Computed values

r2SCAN+rVV10 predicts that KSbO2 (Ama2) has an average volume per atom of 21.0 Å³/atom.
Experiment gives NbS (P63/mmc) a volume of 15.42 Å³/atom (diffraction). DFT (r2SCAN) gives NiAs-type NbS (P63/mmc, No. 194) an average volume per atom of 15.6 Å³/atom.
r2SCAN+rVV10 gives BaSrZnWO6 (F-43m, No. 216) an average volume per atom of 12.8 Å³/atom.
DFT (r2SCAN) predicts that CuIn5Se8 (F-43m, No. 216) has an average volume per atom of 25.5 Å³/atom.
DFT (r2SCAN) predicts that CaHgOBr2 (C2/m) has an average volume per atom of 24.2 Å³/atom.
DFT (r2SCAN) predicts that RbSrRh4As4 (Cmmm, No. 65) has an average volume per atom of 21.0 Å³/atom.
As measured, Ge3Si2O(PO4)6 (P-31c) has a volume of 12.69 Å³/atom (diffraction). DFT (r2SCAN) predicts that Ge3Si2O(PO4)6 (P-31c, No. 163) has an average volume per atom of 12.6 Å³/atom.
DFT (r2SCAN) gives RbIrS2 (R-3m, No. 166) an average volume per atom of 21.1 Å³/atom.
As measured, LiInS2 (Pna21) has a volume of 22.43 Å³/atom (diffraction). HSE06+D3 gives LiInS2 (Pna21, No. 33) an average volume per atom of 21.6 Å³/atom.
DFT (r2SCAN) predicts that CuAlGe2As4 (I-4, No. 82) has an average volume per atom of 22.1 Å³/atom.
In the lab, KNbSe2 (P63/mmc) shows a volume of 22.34 Å³/atom (diffraction). DFT (r2SCAN) predicts that KNbSe2 (P63/mmc, No. 194) has an average volume per atom of 22.9 Å³/atom.
DFT (r2SCAN) gives Cu3Be2H (I-4m2, No. 119) an average volume per atom of 9.0 Å³/atom.
Measurements on Li2SnTeO6 (Pnn2) find a volume of 10.89 Å³/atom (diffraction). hybrid DFT (HSE06) gives Li2SnTeO6 (R3, No. 146) an average volume per atom of 10.3 Å³/atom.
Experimentally, Ba2MgWO6 (Fm-3m) has a volume of 13.35 Å³/atom (diffraction). hybrid DFT (HSE06) predicts that double perovskite Ba2MgWO6 (Fm-3m) has an average volume per atom of 13.3 Å³/atom.
DFT (r2SCAN) gives Ba2Tl3Ga (Cm) an average volume per atom of 32.2 Å³/atom.
r2SCAN+rVV10 predicts that rhombohedral CsGeBr3 (R3m) has an average volume per atom of 34.8 Å³/atom.
DFT (r2SCAN) gives ScBe2 (Fd-3m) an average volume per atom of 12.9 Å³/atom.
r2SCAN+D4 gives PtBr2 (Pnnm, No. 58) an average volume per atom of 27.2 Å³/atom.
DFT (r2SCAN) predicts that LiCuS4 (P2/m, No. 10) has an average volume per atom of 16.9 Å³/atom.
DFT (r2SCAN) gives Cs3AgGe4 (Pmmn, No. 59) an average volume per atom of 37.1 Å³/atom.
DFT (r2SCAN) predicts that RbPt3B (P6/mmm, No. 191) has an average volume per atom of 16.4 Å³/atom.
In the lab, NdScO3 (Pnma) shows a volume of 12.91 Å³/atom (diffraction). DFT (r2SCAN) predicts that orthorhombic perovskite NdScO3 has an average volume per atom of 13.0 Å³/atom.
DFT (r2SCAN) gives Cs2TaSbO6 (P21/m, No. 11) an average volume per atom of 20.3 Å³/atom.
DFT (r2SCAN) predicts that Be2Al2S5 (C2, No. 5) has an average volume per atom of 18.3 Å³/atom.